Calculated properties

When AlIn2O6Sc [Cm, No. 8] is calculated with PBE, the shortest distance from Al to its first shell of neighbours is 1.835 Å and the longest distance from Al to its first shell of neighbours is 2.193 Å.
When TiB [Pnma] (-0.8% biaxial strain in the (001) plane) is calculated with PBEsol, the density of states within about 0.2 eV of the Fermi level is 0.494 states/eV per atom, the energy relative to the unstrained cell is 2.919 meV/atom and the mean in-plane stress, positive in tension is -4.564 GPa.
We ran rigid-ion Morse (force field) on Ba2O6SnTi [Fm-3m, No. 225] (+1.5% isotropic strain within the (110) plane) and found that its energy relative to the unstrained cell is 5.932 meV/atom and its mean in-plane stress, positive in tension is 4.619 GPa.
When Bi5S6Sb [P3m1, No. 156] is calculated with LDA, the density of states within about 0.4 eV of the Fermi level is 0.136 states/eV per atom.
We ran PBEsol on GeSSeSn [R3m, No. 160] (remark: doubtful: it relaxed to a cell whose proportions differ from the given one's by over 8%) and found that its lowest optical phonon at the zone centre (negative if imaginary) is 61.59 cm⁻¹.
When P4Si3 [P63/m, No. 176] is calculated with PET-OMAD-S (machine-learned potential), the volume is 21.2 Å³/atom.
When HfWO5 [Cc] is calculated with vdW-DF, the computed smallest direct gap is 2.328 eV.
We ran LDA on ThOs2Ge2 [I4/mmm] and found that its volume is 17.8 Å³/atom.
When ZrTi2PtSi4 [Pm] is calculated with PET-OMat-S (machine-learned potential), the shear modulus (Hill average) is 55.83 GPa and the Young's modulus (Hill average) is 147.4 GPa.
When Si4CGe3 [Amm2] is calculated with GFN1-xTB (tight binding), the volume is 19.7 Å³/atom.
When CN3Zr6 [R3, No. 146] is calculated with PET-OMAD-S (machine-learned potential), the elastic constant C44 is 101.3 GPa.
When CuAl4 [Ccce] is calculated with PBEsol, the density of states within about 0.2 eV of the Fermi level is 0.347 states/eV per atom.
We ran PBE on NiCu2Al [P2/m] (+1% biaxial strain in the (001) plane) and found that its longest distance from Ni to its first shell of neighbours is 2.757 Å.
When K2CuF4 [C2/m] is calculated with optB88-vdW, the volume is 14.8 Å³/atom. Experiment gives K2CuF4 (I4/mmm) a volume of 15.64 Å³/atom (diffraction).
When CoIrSi2 [P21, No. 4] (+3.6% isotropic strain within the (001) plane) is calculated with MACE-MPA-0+D3(BJ) (machine-learned potential), the energy relative to the unstrained cell is 33.62 meV/atom and the mean in-plane stress, positive in tension is 11.90 GPa.
We ran PBE0@PBE on AlIn2N3 [P-3m1, No. 164] and found that its computed band gap is 2.51 eV.